Nb5Ga in P2/m, +1.5% uniaxial strain along [100], other dimensions held by DFT-r2SCAN -> calculated bandgap energy 0.0 eV
In$_{2}$AlNSb$_{2}$ in I$\bar{4}$m2 by SCAN+rVV10 -> density of states within about 0.2 eV of the Fermi energy 0.234 states/eV per atom
ferric selenide (Fe$_{2}$Se$_{3}$) in R$\bar{3}$c by DFT-PBEsol -> density of states within about 0.2 eV of the Fermi energy 0.638 states/eV per atom, arithmetic mean of the Voigt and Reuss shear moduli 79.85 GPa, Young's modulus (Voigt–Reuss–Hill average) 199.8 GPa, single-crystal elastic constant C11 246.5 GPa, single-crystal elastic constant C12 91.99 GPa, single-crystal elastic constant C13 89.57 GPa
cubic spinel zinc orthogermanate by DFT (LDA) -> V/N 10 Å³/atom [measured: Zn2GeO4 (R-3): volume 13.41 Å³/atom (diffraction)]
RbK3S2 in P-4m2, on the lattice of CsK3S2 by DFT-PBEsol -> wavenumber of the lowest-lying optical phonon at the Brillouin zone centre (negative if imaginary) 59.20 cm^-1
HfCo$_{3}$Zn$_{2}$ in P4/mmm by DFT-PBEsol -> net spin moment 0.0 Bohr magnetons per atom
Ca4La4IrRu in I4/mmm, +1% biaxial strain in the (001) plane by PET-OMat-S (machine-learned potential) (remark: without LO-TO splitting) -> maximum zone-center phonon frequency (no LO-TO splitting) 216 cm^-1
Ga$_{2}$Al$_{4}$N$_{5}$P in P3m1 by DFT-PBEsol -> V/N 12 Å³/atom
1T-zirconium(IV) telluride in P$\bar{3}$m1 by rVV10 -> wavenumber of the lowest-lying optical phonon at the Brillouin zone centre (negative if imaginary) 96.57 cm^-1
Ta$_{2}$AlB in P6$_{3}$/mmc by HISS+SOC -> density of states within about 0.2 eV of the Fermi energy 0.195 states/eV per atom
AlB2-type ScZn$_{2}$ by RPA@r2SCAN -> heat of formation -0.4 eV atom⁻¹
Bi2S2Te in C2/m by HSE06+D3(BJ) -> V/N 27 Å³/atom
ZnSiSb2 in I-42d, -0.5% biaxial strain in the (100) plane by SevenNet-0+D3(BJ) (machine-learned potential) (remark: without LO-TO splitting) -> maximum zone-center phonon frequency (no LO-TO splitting) 323 cm^-1
CaClI in C2/m, -3% uniaxial strain along [001] by evGW0@r2SCAN -> calculated bandgap energy 7.1 eV
K2InBiI6 in R-3 by PET-MAD-S 1.6+D3(BJ) (machine-learned potential) -> arithmetic mean of the Voigt and Reuss shear moduli 4.78 GPa, Young's modulus (Voigt–Reuss–Hill average) 12.88 GPa, single-crystal elastic constant C11 20.95 GPa, single-crystal elastic constant C12 11.84 GPa, single-crystal elastic constant C13 11.28 GPa, single-crystal elastic constant C33 17.12 GPa
PbCdSe$_{2}$ in R3m by B1WC -> calculated bandgap energy 1.8 eV